Crystal; Space group; System; Theory; Remark; Result; experiment
cubic Y₂NiZn; Fm3̄m, cubic; -; PET-OMat-S (machine-learned potential); -; volume 20.9 Å³ per atom; -
tetragonal CsZn₄BiAs₂; P4/mmm, tetragonal; -; GGA-PBEsol; -; density of states within about 0.2 eV of the Fermi level 0.157 states/eV per atom; -
monoclinic In₄AlGaP₂As₄; Cm, monoclinic; (001) in-plane biaxial strain of +1.5%; PET-MAD-S 1.6+D3(BJ) (machine-learned potential); -; "energy relative to the unstrained cell 4.632 meV/atom; mean in-plane stress, positive in tension 1.931 GPa"; -
orthorhombic TaPtAl; Imma, orthorhombic; -; GGA-PBEsol; -; "density of states within about 0.2 eV of the Fermi level 0.556 states/eV per atom; shear modulus (Hill average) 129.6 GPa; Young's modulus (Hill average) 326.7 GPa; Poisson's ratio (Hill average) 0.261; longitudinal speed of sound in a polycrystal 5.251 km/s; transverse speed of sound in a polycrystal 2.987 km/s"; -
Sn3C5; P-43m; -; LDA; -; "density of states within about 0.4 eV of the Fermi level 0.207 states/eV per atom; energy of mixing from C and Sn in the Fd-3m structure 1153 meV/atom"; -
rhombohedral InScO₂; R3̄m, rhombohedral; -; r²SCAN; -; lowest optical phonon at the zone centre (negative if imaginary) 111.7 cm⁻¹; -
Ge5Si; P3m1; +0.8% uniaxial strain along [0001]; GFN1-xTB (tight binding); -; calculated smallest direct gap 0.231 eV; -
elpasolite-type NaK2GaF6; Fm-3m; -; LDA; -; energy of formation -3.04 eV per atom; -
tetragonal LiZnAsO₄; I4̄, tetragonal; -; r2SCAN+rVV10; -; volume 12.6 Å³ per atom; -
ScTaO4; I-4m2; -; LDA; -; mean electron mass 0.45 electron masses; -
orthorhombic RuCu₂; Immm, orthorhombic; -; WC; -; "density of states within about 0.2 eV of the Fermi level 1.018 states/eV per atom; mean Fermi velocity 3.691 10⁵ m/s; Drude plasma energy (mean over directions) 6.345 eV; resistivity times mean free path, ρλ (mean over directions) 5.850 10⁻¹⁶ Ω m²"; -
rhombohedral Mg₂Pb₂SnS₅; R3m, rhombohedral; uniaxial strain ε = -2.4% along [0001]; r²SCAN; -; mean transverse strain 0.804 %; -
rhombohedral Sn₂Ge₅Pb; R3m, rhombohedral; -; GGA-PBEsol; -; volume 28.0 Å³ per atom; -
stannite Cu₂CdSiTe₄; I4̄2m, tetragonal; (001) in-plane biaxial strain of +0.5%; HSE06; -; calculated band gap 1.27 eV; -
tetragonal Na₂Mg₂PBi; P4mm, tetragonal; -; GGA-PBEsol; doubtful; hole mass (harmonic mean over directions) 0.395 m_e; -
tetragonal Y₄AgIn; P4/mmm, tetragonal; -; r²SCAN; -; resistivity times mean free path, ρλ (along c) 47.30 10⁻¹⁶ Ω m²; -
chalcopyrite AgGaSe₂; I4̄2d, tetragonal; -; GGA-PBEsol; -; "lowest optical phonon at the zone centre (negative if imaginary) 26.05 cm⁻¹; mean lattice thermal conductivity at 300 K 1.295 W/(m K); lattice thermal conductivity across the c axis at 300 K 1.343 W/(m K); lattice thermal conductivity along the c axis at 300 K 1.198 W/(m K); mean lattice thermal conductivity at 300 K with a single isotope of each element 1.300 W/(m K)"; thermal conductivity 1.1 W/(m K) (295 K, earlier value), thermal conductivity 1.1 W/(m K) (single crystal, in the basal plane), thermal conductivity 1 W/(m K) (single crystal, along c)
tetragonal ZrTi₂Al₂; P4/mbm, tetragonal; -; GGA-PBEsol; -; lowest optical phonon at the zone centre (negative if imaginary) 95.62 cm⁻¹; -
cubic ordered K₁.₅Li₀.₅O; Pn3̄m, cubic; -; LDA; -; volume 17.7 Å³ per atom; -
tetragonal HfZrRu₂Bi₂; P4̄m2, tetragonal; -; r²SCAN; -; "density 11.21 g/cm³; mean distance to the nearest neighbour 2.774 Å; lattice constant a 4.533 Å; lattice constant c 6.416 Å; mean distance from the Bi site to its 4 nearest neighbours 2.776 Å"; -
trigonal Hf₂ZrSnSe₈; P3m1, trigonal; applied [112̄0]–[0001] shear of +3.6%; LDA; -; calculated band gap 0.22 eV; -
tetragonal RuNiCu₄; P4/mmm, tetragonal; -; GGA-PBEsol; -; "density of states within about 0.2 eV of the Fermi level 0.708 states/eV per atom; shear modulus (Hill average) 71.29 GPa; Young's modulus (Hill average) 191.4 GPa; elastic constant C11 302.6 GPa; elastic constant C12 151.0 GPa; elastic constant C13 171.7 GPa"; -
rhombohedral SnHg₃ZnTe₅; R3m, rhombohedral; -; GGA-PBEsol; -; volume 34.9 Å³ per atom; -
CaF2-type CoSi₂; -; (001) in-plane biaxial strain of +1%; GFN1-xTB (tight binding); -; volume 13.8 Å³ per atom; unstrained CoSi2 (Fm-3m): volume 12.87 Å³/atom (diffraction)